When hexagonal YAlCO (P6₃mc, hexagonal) is calculated with r2SCAN, the hole eff. mass (directional harmonic avg.) is 0.626 mₑ.
When a sulfur atom occupying a selenium lattice site (SSe) (6-fold site) in monoclinic Y₄Se₃O₂ (C2/m, monoclinic) (1 in 9) is calculated with r2SCAN, the a-axis length is 12.66 Å, the lattice parameter b is 3.871 Å, the lattice parameter c is 8.753 Å, the mean dopant–neighbour distance over the 6 closest atoms is 2.767 Å and the atomic volume change ΔΩ/Ω_0 is -0.749 %.
When orthorhombic MgHg₂Se₃ (Imm2, orthorhombic) is calculated with SevenNet-l3i5 (machine-learned potential), the mean atomic volume is 29.7 Å^3/atom.
When tetragonal AuTlS₂ (100) (P4/mbm, tetragonal) (11.1 Å film) is calculated with HSE06, the mean nearest-neighbour (NN) spacing is 2.587 Å, the geometric slab thickness excluding atomic radii is 9.691 Å and the minimum distance between any two atoms is 2.350 Å.
We ran r2SCAN+D3(BJ) on cubic Al₁₂Si (001) (Im3̄, cubic) (11.4 Å film) and found that its work function φ is 4.08 eV.
We ran HSE06 on monoclinic LaInZnTe₂Se (Pm, monoclinic) and found that its E_f is -1.06 eV atom⁻¹.
We ran r2SCAN+SOC on tetragonal Rb₂TeAt₆ (101) (I4/m, tetragonal) (20.2 Å film) (remark: doubtful: it includes the strain energy of another functional's geometry) and found that its γ_surf is 0.07 J/m^2.
In the lab, undoped Mg2SiO4 (forsterite, olivine, Pnma) shows a band gap of 8.8 eV (approximate). We ran HSE06 on Sn substituting for Si in Mg2SiO4 (P-3m1) (12.5% Sn) and found that its calculated widest gap in the density of states around E_F is 5.760 eV and its calculated HOMO-LUMO gap is 5.760 eV.
When undoped Bi2Se3 (rhombohedral alpha, R-3m) is measured, the band gap is 0.35 eV. We ran GW (G0W0@r2SCAN) on an Ir dopant on a Bi site in α-bismuth selenide (1/14 substitution) and found that its calculated widest gap in the density of states around E_F is 0.461 eV and its calculated HOMO-LUMO gap is 0.461 eV.
When the (010) surface of Pt2AuZn6 (C2/m) (5.7 Å film) is calculated with HSE12s (remark: doubtful), the density of states within about 0.2 eV of the Fermi energy is 0.323 states/eV per atom.
We ran PBEsol on orthorhombic Ta₁₁W (Cmmm, orthorhombic) and found that its density of states within about 0.4 eV of the Fermi energy is 1.210 states/eV per atom, its G_H is 75.17 GPa, its modulus of elasticity (Hill average) is 202.0 GPa, its VRH Poisson's ratio is 0.343, its polycrystalline longitudinal sound velocity is 4.279 km s⁻¹ and its transverse acoustic velocity v_T in polycrystalline form is 2.090 km s⁻¹.
When neutral antisite hafnium on the vanadium sublattice (Hf_V) in trigonal Hf₂VS₄Se₂ (P3̄m1, trigonal) (36-atom cell) is calculated with LDA, the density of states within about 0.4 eV of the Fermi energy is 0.264 states/eV per atom, the spin polarization ratio near the Fermi energy is 60.26 %, the M_tot per cell is 3.108 μB and the maximum local spin moment is 1.128 μB.
When monoclinic La₄AlIn₃Se₈ (Cm, monoclinic) is calculated with PET-OMat-S (machine-learned potential), the E_f is -1.37 eV atom⁻¹.
We ran HSE06 on orthorhombic Au₅Cu (010) (Amm2, orthorhombic) (8.5 Å film) and found that its work function φ is 4.90 eV.
We ran rev-vdW-DF2 on tetragonal Y₂Rh₅P₂ (P4/mmm, tetragonal) and found that its density of states within about 0.4 eV of the Fermi energy is 0.480 states/eV per atom.
When a neutral Ba vacancy in Ba2Zn3In2 (C2/m) (28-atom cell) is calculated with HSE06, the density of states within about 0.4 eV of the Fermi energy is 0.561 states/eV per atom.
We ran r2SCAN on a tin atom occupying a germanium lattice site (SnGe) in alpha-cristobalite GeO₂ (1 in 8) and found that its a-axis length is 5.026 Å, its lattice parameter c is 7.246 Å, its mean dopant–neighbour distance over the 4 closest atoms is 1.939 Å and its atomic volume change ΔΩ/Ω_0 is 3.623 %.
When trigonal RaCd₂P₂ (112̄0) (P3̄m1, trigonal) (4.4 Å film) is calculated with HSE06, the γ_surf is 0.54 J/m^2.
When the (101) surface of Al8Si (I4/mmm) (7.2 Å film) is calculated with r2SCAN+rVV10 (remark: doubtful), the density of states within about 0.2 eV of the Fermi energy is 0.464 states/eV per atom.
We ran r2SCAN on a (010)-oriented slab of Hf₂TiIrO₈ (about 10 Å thick ({110} on the underlying tetragonal axes), with Se for the outermost O) and found that its calculated band gap E_g is 0.00 eV.
When a neutral Si interstitial in Sr9CaSi6 (C2/m) (32-atom cell, from the pure elements) is calculated with r2SCAN (remark: doubtful: it includes the strain energy of another functional's geometry), the formation energy is 0.98 eV.
We ran LDA on tetragonal TaCoNi (100) (I4mm, tetragonal) (7.8 Å film) (remark: doubtful: it includes the strain energy of another functional's geometry) and found that its γ_surf is 3.15 J/m^2.
We ran PBEsol on a (0001) film of Mn2Bi3 (about 9 Å thick, with Ti for the outermost Mn) and found that its work function φ is 3.58 eV.
We ran PBEsol on Ag2InBS4 (I-4) and found that its single-crystal elastic constant C13 is 68.97 GPa, its single-crystal elastic constant C33 is 96.69 GPa, its single-crystal elastic constant C44 is 20.43 GPa, its VRH Poisson's ratio is 0.384, its polycrystalline longitudinal sound velocity is 4.605 km s⁻¹ and its transverse acoustic velocity v_T in polycrystalline form is 1.998 km s⁻¹.